hexagonal ordered Ag2PtIn0.5Al0.5 (P-6m2, No. 187) by HSE06 => calculated band gap 0.00 eV
trigonal cadmium orthosilicate (P-3m1, No. 164), cell parameters taken from Zn2SiO4 by r2SCAN => calculated band gap 2.88 eV
Cd3BeS2Se2 (R3m) by HSE06 => formation energy per atom -0.76 eV/atom
orthorhombic strontium indate (Pnma, No. 62), (010)-plane biaxial strain: -3% by r2SCAN => softest optical mode frequency at q = 0 (negative if unstable) 75.91 1/cm, average high-frequency dielectric constant 4.176, mean long-wavelength refractive index 2.044
ZrTi3N2S2 (P3m1) by revTPSS => D(E) averaged from about 0.2 eV below to about 0.2 eV above EF 0.427 states/eV per atom
rhombohedral Na3WO3F3 (R3, No. 146) by HSE06 => calculated band gap 6.19 eV
rhombohedral strontium zinc oxide (R-3m, No. 166) by HLE17 => electron effective mass m* 0.62 m_0
TlI (Fm-3m) by optB88-vdW => volume 43.8 Å³/atom [observed: TlI (Pm-3m): volume = 36.99 Å³/atom (diffraction)]
AsOBr (P4/nmm) by LDA => directionally averaged hole effective mass (harmonic mean) 0.652 m_0
trigonal MgZn2SeTe2 (P3m1, No. 156) by HSE03 => calculated minimum vertical band gap 1.511 eV
rhombohedral Y2ZnCo3 (R-3m, No. 166) by PET-OMat-S (machine-learned potential) => modulus of rigidity (Hill average) 27.10 GPa, E_VRH 74.06 GPa, stiffness matrix element C11 151.4 GPa, stiffness matrix element C12 90.78 GPa, stiffness matrix element C13 67.58 GPa, stiffness matrix element C33 104.8 GPa
tetragonal ordered Cd0.5Mg0.5Se (P4/mmm, No. 123) by PBEsol => volume 21.5 Å³/atom
orthorhombic Rb2TeS2 (Cmc2_1, No. 36), +3% equibiaxial strain in (001), other strain components zero by PBEsol => calculated minimum vertical band gap 1.058 eV
naquite (iron monosilicide) by r2SCAN => calculated band gap 0.32 eV [observed: band gap = 0.07 eV (cubic B20, single crystal, infrared reflectivity)]
tetragonal Cd2AsI (I-42d, No. 122), at p = 1 GPa by SevenNet-0 (machine-learned potential) => volume 34.4 Å³/atom
orthorhombic ordered BaScAgS2Te0.5Se0.5 (Amm2, No. 38) by SevenNet-0 (machine-learned potential) => maximum phonon frequency at Γ (simulation cell) 254.2 1/cm